First-principles data

| formula | space group | case | theory | remark | result | experiment |
|---|---|---|---|---|---|---|
| MgPbP₂ | No. 122 | at the lattice parameters of MgGeP₂ | r²SCAN | - | average nearest-neighbor distance 2.406 Å; Pb-site bond length averaged over the 4 nearest neighbours 2.479 Å | - |
| fergusonite LuNbO4 | C2/c | - | r²SCAN | - | lattice constant a 7.010 Å; b-axis length 10.83 Å; c-axis lattice parameter 5.053 Å; ρ 7.744 g/cm^3; average nearest-neighbor distance 1.945 Å; angle β between the conventional lattice vectors a and c 132.1 deg | a = 6.981, b = 10.827, c = 5.041 Å (single crystal, single-crystal X-ray diffraction, on the paper's own axes) |
| CuAg₂C₃N₃S₃ | No. 8 | (001) in-plane biaxial strain of +3.6% | r²SCAN | - | energy relative to the unstrained structure 6.818 meV atom⁻¹; average of the two in-plane principal stresses (tension taken as positive) 1.418 GPa | - |
| Pt₈Pd₂ZnHg | No. 139 | - | PBEsol | - | second-order elastic constant C33 303.6 GPa; second-order elastic constant C44 70.30 GPa; Poisson's ratio (Hill) 0.386; longitudinal wave speed cL in a polycrystal 4.120 km s⁻¹; polycrystalline transverse sound velocity 1.777 km s⁻¹; Debye temperature derived from elastic moduli 241.7 K | - |
| Ga5B3Sb8 | R3m | - | r²SCAN | - | formation enthalpy 0.13 eV/atom | - |
| Ba2ZrSnO6 | Fm-3m | - | PBE0-1/3 | - | computed minimum direct band gap 7.488 eV | BaZr0.5Sn0.5O3 (alloy, Pm-3m): band gap = 4.2 eV (UV-vis diffuse reflectance at room temperature) |
| HgZn3Te4 | P-43m | - | r²SCAN | - | ρ 6.240 g/cm^3; average nearest-neighbor distance 2.679 Å; lattice constant a 6.226 Å; Te-site bond length averaged over the 4 nearest neighbours 2.698 Å | - |
| MgCd₄S₃Te₂ | No. 160 | - | PBEsol | - | formation enthalpy -0.59 eV/atom | - |
| V₄GaGeC₂ | No. 187 | - | RPA@r2SCAN | - | formation enthalpy -0.54 eV/atom | - |
| CdZn₄S₃Te₂ | No. 160 | at p = 4 GPa | Stillinger-Weber (force field) | - | volume 23.3 Å³/atom | - |
| Y₃Co₂Ga | No. 123 | (001) in-plane biaxial strain of -2.25% | HSE03 | - | net spin moment 0.25 μB per atom | - |
| Mg₃ZnSi₂O₈ | No. 164 | - | PBEsol | - | Voigt–Reuss–Hill shear modulus 50.64 GPa; Young's modulus (Voigt–Reuss–Hill average) 134.0 GPa; second-order elastic constant C11 167.1 GPa; second-order elastic constant C12 106.8 GPa; second-order elastic constant C13 68.46 GPa | - |
| AgAlTe₂ | No. 122 | uniaxial strain ε = +1.6% along [110] | PBEsol | - | energy relative to the unstrained structure 1.146 meV atom⁻¹; tension-positive uniaxial stress 0.768 GPa | - |
| ScPdGa | No. 187 | - | PBEsol | - | Debye temperature derived from elastic moduli 315.6 K | - |
| In₂GaAlTe₄ | No. 5 | - | HSE06 | - | lattice constant a 9.582 Å; b-axis length 10.13 Å; c-axis lattice parameter 7.414 Å; ρ 5.051 g/cm^3; average nearest-neighbor distance 2.805 Å; angle β between the conventional lattice vectors a and c 130.2 deg | - |
| CMn₂ | No. 164 | at the lattice parameters of CV₂ | MACE-MPA-0 (machine-learned potential) | without LO-TO splitting | highest optical phonon frequency at Γ 522 cm⁻¹ | - |
| D03 Fe₃Ga | No. 225 | - | r²SCAN | - | DOS within ~0.2 eV of EF 0.960 states/eV per atom; mean Fermi velocity ⟨vF⟩ 2.465 10⁵ m/s; degree of spin polarisation around EF -10.96 %; largest local spin magnetic moment μ_spin 2.676 μ_B | ordered moment = 2.5 μB (for Fe) |
| MgSe₂ | No. 166 | under biaxial strain of +3.6% in the (0001) plane, other dimensions fixed | HSE06 | - | average nearest-neighbor distance 2.523 Å; shortest Se–X distance (X in the first shell) 2.383 Å; first-shell Se bond distance (max.) 2.383 Å | - |
| MgO | No. 136 | - | PBEsol | - | directionally averaged long-wavelength refractive index 1.716; linear birefringence (e-ray index minus o-ray index) -0.018 | MgO (fcc, Fm-3m): refractive index = 1.736 (at 589 nm) |
| MgHgS2 | R-3m | - | PET-OMat-S+D3(BJ) (machine-learned potential) | - | second-order elastic constant C11 55.26 GPa; second-order elastic constant C12 28.84 GPa; second-order elastic constant C13 31.72 GPa; second-order elastic constant C33 205.2 GPa; second-order elastic constant C44 -3.95 GPa | - |
| Na₂InScSeS₃ | No. 6 | - | MACE-MPA-0 (machine-learned potential) | - | formation enthalpy -1.26 eV/atom | - |
| PbSc₂RuO₆ | No. 146 | - | PBEsol | - | volume 12.5 Å³/atom | - |
| YBiO₂S | No. 156 | - | PBEsol | - | incompressibility 117 GPa | - |
| TaIrTiAl | No. 216 | - | HISS | not the ground state | Poisson's ratio (Hill) 0.258; longitudinal wave speed cL in a polycrystal 5.620 km s⁻¹; polycrystalline transverse sound velocity 3.211 km s⁻¹; Debye temperature derived from elastic moduli 426.5 K | - |